Q: What does r2SCAN-L give for Ga2AlBP3Sb in P3m1, no. 156 (+1.5% equibiaxial strain in (0001))?
A: The theoretical band gap is 0.0 eV.

Q: What does r2SCAN give for alpha-quartz SiO2 in P3_221, no. 154?
A: The theoretical band gap is 6.6 eV.
Experiment gives it a band gap of 9.0 eV (quartz, approximate).

Task: estimate the HSE06 result for Ni2CuTi5 in Imm2, no. 44 (keeping the Ni2CuAl5 lattice).
Answer: theoretical band gap 0.0 eV

Task: estimate the r2SCAN+rVV10 result for Mo4Ru6CoNi in Cm (+1.5% uniaxial strain along [001]).
Answer: theoretical band gap 0.0 eV

Task: estimate the SCAN result for ZrSn2Se6 in P-31m.
Answer: theoretical band gap 0.3 eV

Q: What does PBEsol0 give for Sr2SnO4 in P42/ncm?
A: The theoretical band gap is 5.3 eV.
In experiments on Sr2SnO4 (Cmce), the optical gap is 4.6 eV (roughly, at an unstated temperature, by optical absorption).

Q: What does rVV10 give for C18H10Cl2O2Te2 in P-1?
A: The theoretical band gap is 0.8 eV.

Task: estimate the HSE06+D3 result for CH4N2Se in Pmc2_1, no. 26 ([100], [001] shear strain component = +5.4%).
Answer: theoretical band gap 4.0 eV

Task: estimate the M08-HX result for Na2SiSe3 in Cmc2_1, no. 36 (-0.5% equibiaxial strain in (001)).
Answer: theoretical band gap 5.2 eV

Task: estimate the revPBE0 result for NaLiMgZrSe4 in P2/m, no. 10.
Answer: theoretical band gap 2.1 eV

Task: estimate the HSE06 result for CsK2TlCl4 in P2/m, no. 10 (+0.5% equibiaxial strain in (010)).
Answer: theoretical band gap 4.9 eV

Task: estimate the HSE06 result for NbPt2Ni in I4/mmm, no. 139.
Answer: theoretical band gap 0.0 eV